First-principles data

Compound; Symmetry; System; experiment; Method; Electron work function [eV]
WAl5; P6322; (11-20) surface, ending in 3 Al over W2Al4; -; r2SCAN meta-GGA; 4.2
B2DyIr2(010) surface; Fddd; terminated by B over DyIr2; -; r2SCAN meta-GGA; 4.6
CrB-type calcium monosilicide(001) surface; -; terminated by a half layer of CaSi over CaSi; -; r2SCAN meta-GGA; 3.3
Fe2La2O7(111) surface; Fd-3m; terminated by 3 O over LaFe3; -; r2SCAN meta-GGA; 4.5
inverse perovskite Ba3PbO; Pm-3m; (100) surface, ending in Ba2O over BaPb; -; r2SCAN+rVV10; 2.6
Ag3Sn; Imm2; (101) surface, ending in 2 Ag over AgSn; -; r2SCAN meta-GGA; 4.3
B16Ir19Mg10(211) surface; I-43m; terminated by B over B and Mg2Ir2; -; r2SCAN meta-GGA; 4.6
ScTi2Ga4; I4/mmm; (110) surface, ending in Ga over 2 Ti; -; r2SCAN meta-GGA; 4.5
Heusler Rh2MnSn; Fm-3m; (111) surface, ending in Rh over Sn; -; r2SCAN meta-GGA; 4.3
As6Ir7Mg4(110) surface; Im-3m; terminated by Mg2IrAs2 over 2 Ir; -; r2SCAN meta-GGA; 3.7
B6Rh8Sr3(001) surface; Fmmm; terminated by SrB2 over 3 Rh; -; r2SCAN meta-GGA; 1.3
zirconium (Zr); P63/mmc; (10-10) surface plane, terminated by Zr over 2 Zr; Zr (α, P63/mmc): work function 4.05 eV; r2SCAN meta-GGA; 3.9
A15 Nb3Ge; Pm-3n; (100) surface, ending in Nb over Nb2Ge; -; r2SCAN meta-GGA; 3.6
BiIn3Te(10-1) surface; P21/m; terminated by In over In and Bi; -; r2SCAN+rVV10; 3.9
PtSbS; P213; (100) surface, ending in SbS over Pt; -; r2SCAN meta-GGA; 5.0
FeGeTa(001) surface; Pnma; terminated by Fe over Ge; -; r2SCAN meta-GGA; 4.2
AlBa3O(111) surface; Pm-3m; terminated by O over Ba3Al; -; r2SCAN+rVV10; 2.5
MgZr2(01-12) surface; R-3m; terminated by Zr over Zr; -; r2SCAN meta-GGA; 3.6
Mn5Fe3; Cmmm; (110) surface, ending in 2 Mn over Mn; -; r2SCAN meta-GGA; 3.9
B2 nickel monoaluminide(110) surface; Pm-3m; terminated by NiAl over NiAl; work function 4.81 eV (CsCl structure (B2), (110) face, photoemission low-energy cutoff); r2SCAN meta-GGA; 4.8
chromium gallium carbide (Cr2GaC); P63/mmc; (0001) surface plane, terminated by Ga over Cr; -; r2SCAN meta-GGA; 4.9
B2 MgSc(110) surface; Pm-3m; terminated by MgSc over MgSc; -; r2SCAN meta-GGA; 3.9
B4CrPr(110) surface; Pbam; terminated by PrB over B; -; r2SCAN meta-GGA; 3.0
GeOSc(100) surface; P4/nmm; terminated by GeOSc over GeOSc; -; r2SCAN meta-GGA; 3.6
Nb6MoMn; I4/mmm; (101) surface, ending in half a plane of Mn over Nb; -; r2SCAN meta-GGA; 4.0
L21 Fe2GaTi(100) surface; -; terminated by 2 Fe over TiGa; -; r2SCAN meta-GGA; 3.8
oP10-iron tetraboride(010) surface; -; terminated by B over B and B; -; r2SCAN meta-GGA; 6.1
La3Co2Al3; C2/m; (001) surface, ending in Al over La; -; r2SCAN meta-GGA; 3.3
Ge4IrLa2Rh3(101) surface; P-4m2; terminated by a half layer of La over RhIr; -; r2SCAN meta-GGA; 3.1
Fe2Pt3; Fdd2; (010) surface, ending in Pt over Fe; -; r2SCAN meta-GGA; 4.5
Al4ScY(111) surface; F-43m; terminated by Sc over Al; -; r2SCAN meta-GGA; 3.7
NbO12Sc6(0001) surface; R-3; terminated by 3 O over 3 O and 3 Sc; -; r2SCAN meta-GGA; 6.6